{"formula": "NpNaKCl6", "sg": "Cm", "xc": "MACE-MPA-0 (machine-learned potential)", "average volume per atom [Å³/atom]": 34.1}
{"formula": "Ag2V3", "sg": "I4/mmm", "case": "lattice fixed to that of Ti3Ag2", "xc": "PBEsol", "c33 [GPa]": 76.62, "c44 [GPa]": 39.58, "ν_VRH": 0.293, "longitudinal sound speed in the polycrystalline material [km/s]": 3.933, "polycrystalline shear wave velocity [km/s]": 2.129, "Debye temperature from elastic wave velocities [K]": 278.1}
{"formula": "Co8Cr", "sg": "I4/mmm", "case": "+1.6% [100] uniaxial strain", "xc": "SevenNet-0 (machine-learned potential)", "strain energy per atom [meV/atom]": 1.088, "uniaxial stress (tension positive) [GPa]": 2.036}
{"formula": "ZnSb2O6 (zinc antimonate)", "sg": "P-31m", "xc": "LDA", "remark": "doubtful", "mh* (harmonic average over directions) [m₀]": 3.073}
{"formula": "GaAl6BN8", "sg": "P3m1", "xc": "PBEsol", "static εr": 11.4}
{"formula": "CrV8", "sg": "I4/mmm", "xc": "PET-OMat-S (machine-learned potential)", "remark": "without LO-TO splitting", "top zone-centre optical mode [1/cm]": 244}
{"formula": "Ni4Pd3Pt", "sg": "I4/mmm", "case": "(001) plane strained biaxially by +3%", "xc": "PBEsol", "strain along the (001) plane normal [%]": -4.320}
{"formula": "MgZn2Cl6", "sg": "C2/m", "xc": "vdW-DF2", "computed E_gap [eV]": 4.58}
{"formula": "Hg2GeTe4", "sg": "I-4", "case": "(100) plane strained biaxially by -1%", "xc": "HSE06", "computed smallest direct gap [eV]": 0.796, "strain energy per atom [meV/atom]": 0.810, "mean biaxial stress (tension positive) [GPa]": -0.373, "expt.": "unstrained Hg2GeTe4 (I-4): band gap = 0.4 eV (polycrystal, Goldsmid-Sharp estimate from the measured Seebeck maximum)"}
{"formula": "CuLi4Br5", "sg": "R3m", "xc": "PBEsol", "computed smallest direct gap [eV]": 1.599}
{"formula": "AlNiRu", "sg": "Cmcm", "xc": "MACE-MPA-0 (machine-learned potential)", "remark": "without LO-TO splitting", "top zone-centre optical mode [1/cm]": 337}
{"formula": "MoPt2", "sg": "Immm", "case": "at 4 GPa", "xc": "HSE06", "computed E_gap [eV]": 0.00}
{"formula": "Cr4Ta5", "sg": "I4/mmm", "xc": "r²SCAN", "average volume per atom [Å³/atom]": 15.1}
{"formula": "AlZnSbSe", "sg": "R3m", "xc": "HLE17", "mh* (harmonic average over directions) [m₀]": 0.254}
{"formula": "HfO2 (hafnia)", "sg": "Pca21", "case": "ε = -2.25% along [001], all other strain components zero", "xc": "mBJ", "remark": "doubtful", "conduction-band effective mass [m₀]": 2.09}
{"formula": "CdPbSeTe", "sg": "P-4m2", "xc": "PBEsol", "conduction-band effective mass [m₀]": 0.26}